Simulation summary

Formula & Symmetry & System & lab value & Functional & Remark & Conduction band minimum below the vacuum level [eV] \\
\hline
SnGeSSe & R3m, No. 160 & (11$\bar{2}$0) surface plane, 8.0 Å film & - & LDA & - & 4.20 \\
Sb4Se3Te3 & Cm & sheet, 2 layers & - & r2SCAN+D3(BJ) & doubtful & 4.67 \\
MgO & - & (0 0 1) surface plane, 6.3 Å film & MgO (rocksalt, Fm-3m): electron affinity = 0.85 eV (300 K) & rSCAN & - & 1.41 \\
zircon-type BNbO$_{4}$ & - & (1 1 0) surface plane, 8.8 Å film & - & PBEsol & - & 5.17 \\
anatase (TiO$_{2}$) & - & (1 1 0) surface plane, 6.7 Å film & TiO2 (anatase, I41/amd): electron affinity = 4.2 eV & BLYP & - & 4.12 \\
ordered Si$_{0.5}$Sn$_{0.5}$ & Pmm2, No. 25 & (1 0 0) surface plane, 10.7 Å film, hydrogen-capped & - & PBE & - & 3.69 \\
ordered Mg$_{0.5}$Zn$_{0.5}$Te & P3m1, No. 156 & (11$\bar{2}$0) surface plane, 6.6 Å film & - & WC & - & 3.34 \\
Ge & - & (0 0 1) surface plane, 7.2 Å film, hydrogen-capped & - & HSEsol & - & 3.25 \\
Zn$_{5}$MgO$_{6}$ & C2, No. 5 & (1 0 0) surface plane, 9.7 Å film & - & PBE+D3(BJ) & - & 4.61 \\
Bi$_{2}$Te$_{2}$S & R3m, No. 160 & 2D sheet, 2 layers & - & PBE+D3 & doubtful & 4.11 \\
ordered SnSe$_{1.25}$S$_{0.75}$ & Cm, No. 8 & 2D sheet, 3 layers & - & LDA & doubtful & 5.51 \\
GeP & C2/m, No. 12 & 2D sheet, 3 layers & - & r2SCAN+rVV10 & - & 4.25 \\
AlTaO4 & C2/m & (001) surface, 6.1 Å film & - & PBEsol & - & 2.51 \\
SnSSe & P63mc & sheet, 1 layer & - & PBE+D3(BJ) & doubtful & 5.36 \\
Ga$_{3}$AsSb$_{2}$ & I$\bar{4}$m2, No. 119 & (1 0 0) surface plane, 4.2 Å film & - & AM05 & - & 3.69 \\
CdHgZnSe3 & P3m1 & (11-20) surface, 6.3 Å film & - & PW91 & - & 4.26 \\
GaInNAs & P3m1, No. 156 & (11$\bar{2}$0) surface plane, 7.6 Å film & - & PBE & - & 4.56 \\
GaAl2P3 & P3m1 & (11-20) surface, 3.9 Å film & - & PBEsol & - & 3.85 \\
PtSSe & P3m1, No. 156 & 2D sheet, 3 layers & - & PBEsol & doubtful & 4.42 \\
Tl$_{2}$O & - & N at the O position in a sheet, 25% N & - & rSCAN & - & 4.50 \\
ordered Cd$_{0.5}$Hg$_{0.5}$S & P3m1, No. 156 & (11$\bar{2}$0) surface plane, 8.4 Å film & - & PBE & - & 4.60 \\
IrYC$_{2}$ & Amm2, No. 38 & (1 1 0) surface plane, 8.5 Å film & - & r2SCAN & - & 3.30 \\
SnZnBr$_{6}$ & R3, No. 146 & 2D sheet, 2 layers & - & PBE+D3 & - & 5.53 \\
ZrGeO$_{4}$ & Cmmm, No. 65 & (0 1 0) surface plane, 16.9 Å film & - & PBEsol & - & 6.28 \\
ordered In$_{0.5}$Al$_{0.5}$Sb & R3m, No. 160 & (11$\bar{2}$0) surface plane, 9.1 Å film & - & PBEsol & - & 3.96 \\
tungstenite (WS$_{2}$) & P6$_{3}$/mmc, No. 194 & 2D sheet, 3 layers & WS2 (R3m): electron affinity = 3.62 eV (film, 1 layer, inverse photoemission with UPS) & PBE & - & 3.99 \\
AlAs & - & thin film exposing the (110) face, about 14 Å thick, with P for the outermost As & - & PBEsol & - & 4.68 \\
α-alane (AlH$_{3}$) & - & (11$\bar{2}$0) surface plane, 6.6 Å film & - & r2SCAN & - & 3.75 \\
PtHfSSe$_{3}$ & Cm, No. 8 & 2D sheet, 1 layer & - & HSEsol & doubtful & 4.72 \\
wurtzite AlN & P63mc & (10-10) surface, 8.1 Å film & AlN (wurtzite, P63mc): electron affinity = 1.9 eV (298 K) & PBEsol & - & 3.17 \\
ordered Mg$_{0.5}$Zn$_{0.5}$O & P3m1, No. 156 & (11$\bar{2}$0) surface plane, 4.9 Å film & - & HSE06@PBE & - & 3.30 \\
AlGa$_{2}$NP$_{2}$ & - & thin film exposing the (010) face, about 7 Å thick (on the ordered crystal's own axes), with As for the outermost P & - & SCAN & - & 3.64 \\